First-principles data

In experiments on unstrained TiS (P63/mmc), the volume is 15.18 Å³/atom (diffraction). We ran SevenNet-0 (machine-learned potential) on TiS (space group P63/mmc) (+1.5% uniaxial strain along [11-20]) and found that its volume per atom is 15.0 Å³ per atom.
As measured, unstrained GaLaO3 (Pnma) has a band gap of 4.4 eV. We ran HSE06@PBE on rhombohedral GaLaO3 (space group R-3c) (+2.4% biaxial strain in the (0001) plane, other dimensions held) and found that its calculated Eg^dir is 4.309 eV.